Computed values

Calculations on Zn3InAlO6 (R3m) (-0.5% biaxial strain in the (0001) plane) with DFT (LDA) yield a mean atomic volume of 11.1 Å³ per atom.
Measurements on unstrained C (hexagonal graphite, P63/mmc) find a highest zone-centre phonon of 1588 cm⁻¹ (298 K, E1u mode, infrared-active, infrared reflectance). With rVV10, we obtain for graphite (C) (P6<sub>3</sub>/mmc) ((0001) in-plane biaxial strain of +1%) (remark: without LO-TO splitting) an ω<sub>max</sub>(Γ) of 1466 cm^-1.
Calculations on Sn<sub>8</sub>CuAg (C222) with DFT (PBE) (remark: doubtful: it includes the strain energy of another functional's geometry) yield an E<sub>f</sub> of 0.04 eV per atom.
With WC, we obtain for Ba3ZrTi2O9 (P4mm) (at 20 GPa) a calculated minimum direct band gap of 1.995 eV.
Calculations on Na2NiO2 (Immm) (+1% uniaxial strain along [100]) with DFT (LDA) (remark: without LO-TO splitting) yield an ω<sub>max</sub>(Γ) of 614 cm^-1.
Calculations on orthorhombic Ti₂NbHfO₈ (Pmmm, orthorhombic) (at 16 GPa) with DFT (r2SCAN) yield a lattice parameter a of 3.005 angstrom, a unit-cell parameter b of 6.505 angstrom, a c-axis length of 6.533 angstrom, a volumetric mass density of 6.438 g/cm³, a mean NN distance of 1.948 angstrom and a shortest bond length from Hf to its first coordination sphere of 2.022 angstrom.
As measured, NbNaO3 (lueshite, Pbcm) has a density of 4.44 g/cm³. With DFT (PBEsol), we obtain for T1-phase NbNaO<sub>3</sub> a lattice parameter a of 7.721 angstrom, a unit-cell parameter b of 7.806 angstrom, a c-axis length of 7.812 angstrom, a volumetric mass density of 4.624 g/cm³, a mean NN distance of 2.074 angstrom and a shortest bond length from Nb to its first coordination sphere of 1.978 angstrom.
Calculations on In<sub>6</sub>N<sub>5</sub>P (P3m1) ((0001) in-plane biaxial strain of +1.6%) with DFT (r2SCAN) yield an average DOS within approximately ±0.4 eV of the Fermi level of 0.053 states/eV per atom, a ΔE vs. the undeformed cell of 5.650 meV per atom and a half-trace of the in-plane stress tensor (compression negative) of 3.313 GPa.
With SevenNet-l3i5 (machine-learned potential), we obtain for NiRu<sub>3</sub> (Immm) (remark: doubtful: it relaxed to a cell whose proportions differ from the given one's by over 8%) a mean atomic volume of 13.1 Å³ per atom.
Experiment gives unstrained ScN (rock salt, Fm-3m) a band gap of 1.2 eV (ARPES). Calculations on rock-salt ScN (Fm-3m) ((111) in-plane biaxial strain of +3%) with WC yield a calculated E<sub>gap</sub> of 0.00 eV.
In experiments on In2CuO4 (I4/mmm), the volume is 13.51 Å³/atom (diffraction). With DFT (PBEsol), we obtain for In<sub>2</sub>CuO<sub>4</sub> (Fd-3m) a mean atomic volume of 12.6 Å³ per atom.
With PBE+D3(BJ), we obtain for NbTaLi<sub>2</sub>As<sub>2</sub>Cl<sub>2</sub> (P-6m2) a volumetric mass density of 6.480 g/cm³, a mean NN distance of 2.581 angstrom, a lattice parameter a of 3.195 angstrom, a c-axis length of 44.23 angstrom and a mean distance d<sub>avg</sub> of the 6 nearest atoms from the As site of 2.601 angstrom.
Experiment gives MgY (Pm-3m) a volume of 27.37 Å³/atom (diffraction). With BLYP, we obtain for CsCl-type MgY a mean atomic volume of 27.9 Å³ per atom.
Calculations on V<sub>2</sub>N (I4<sub>1</sub>/amd) (strained +2.25% in shear between [110] and [001]) with MACE-MPA-0 (machine-learned potential) yield a ΔE vs. the undeformed cell of 0.974 meV per atom and a σ<sub>shear</sub> of 1.301 GPa.
As measured, CO2 (Pa-3) has a volume of 14.82 Å³/atom (150 K, diffraction). Calculations on CO<sub>2</sub> (P6<sub>2</sub>22) with PET-OMat-S (machine-learned potential) yield a mean atomic volume of 8.3 Å³ per atom.
Calculations on Sr<sub>3</sub>PSb (Pmm2) with PET-OMAD-S (machine-learned potential) yield an isotropic shear modulus μ (Hill approximation) of 12.59 GPa and an E<sub>VRH</sub> of 32.76 GPa.
Calculations on a two-dimensional (2D) nanosheet of CdBrI (biaxial in-plane strain ε = +0.8%) with DFT (PBEsol) yield a lowest ω<sub>opt</sub>(Γ) (< 0 if imaginary) of 61.51 cm^-1.
With DFT (PBEsol), we obtain for rock-salt ZnO (Fm-3m) (-1% uniaxial strain along [110]) a ΔE vs. the undeformed cell of 0.652 meV per atom and a uniaxial stress (tension positive) of -2.006 GPa.
Calculations on ScInN2 (R-3m) with TPSS yield a mean atomic volume of 12.2 Å³ per atom.
With r²SCAN0, we obtain for Ge5Si11 (Pm) (-1% biaxial strain in the (010) plane) a calculated E<sub>gap</sub> of 1.50 eV.
With LAK, we obtain for Li<sub>2</sub>O (Fm-3m) (ε<sub>biax</sub> = +2% in the (111) plane, all other strains zero) a ΔE vs. the undeformed cell of 1.529 meV per atom and a half-trace of the in-plane stress tensor (compression negative) of 3.562 GPa.
Calculations on In<sub>2</sub>RhLi (Fm-3m) with DFT (r2SCAN) yield a K<sub>0</sub> of 103 GPa.
Calculations on InBAsBi (R3m) with r²SCAN+D3(BJ) yield a mean atomic volume of 22.0 Å³ per atom.
In the lab, KI (rock salt, Fm-3m) at ambient pressure shows a band gap of 6.34 eV (mostly low-temperature values). With SCAN, we obtain for NaCl-type KI (pressurized to 8 GPa) a calculated E<sub>gap</sub> of 4.65 eV.
With DFT (LDA), we obtain for AlAg (Pm) an average DOS within approximately ±0.2 eV of the Fermi level of 0.281 states/eV per atom.
Calculations on GaInPt (F-43m) with DFT (PBEsol) yield an average DOS within approximately ±0.2 eV of the Fermi level of 0.386 states/eV per atom, a mean Fermi velocity ⟨v<sub>F</sub>⟩ of 10.73 10⁵ m/s, an isotropic shear modulus μ (Hill approximation) of 23.39 GPa, an E<sub>VRH</sub> of 65.72 GPa, an elastic stiffness coefficient c<sub>11</sub> of 144.1 GPa and an elastic stiffness coefficient c<sub>12</sub> of 100.8 GPa.
With DFT (PBEsol), we obtain for Cu<sub>2</sub>ThSi<sub>2</sub> (P4/nmm) a calculated E<sub>gap</sub> of 0.00 eV.
Calculations on Zn<sub>2</sub>GeP<sub>2</sub>Br<sub>2</sub> (C2) with DFT (PBE) yield a volumetric mass density of 3.925 g/cm³, a mean NN distance of 2.376 angstrom, a lattice parameter a of 7.762 angstrom, a unit-cell parameter b of 11.45 angstrom, a c-axis length of 5.502 angstrom and an angle between the a and c axes of the conventional cell of 132.6 °.
Calculations on TiPbO<sub>2</sub>Se (P4/mmm) with DFT (PBE) (remark: without LO-TO splitting) yield an ω<sub>max</sub>(Γ) of 356 cm^-1.
With DFT (LDA), we obtain for γ-P<sub>3</sub>N<sub>5</sub> ((001) in-plane biaxial strain of -2.4%) a m<sub>e</sub>* of 1.07 m₀.
With DFT (PBEsol), we obtain for CdZn<sub>2</sub>Mg<sub>3</sub>O<sub>6</sub> (Pm) (-0.8% axial strain in the [010] direction) a ΔE vs. the undeformed cell of 0.289 meV per atom and a uniaxial stress (tension positive) of -0.840 GPa.
With DFT (LDA), we obtain for InTe (R3m) (in the unit cell of InSe) a lowest ω<sub>opt</sub>(Γ) (< 0 if imaginary) of 37.07 cm^-1.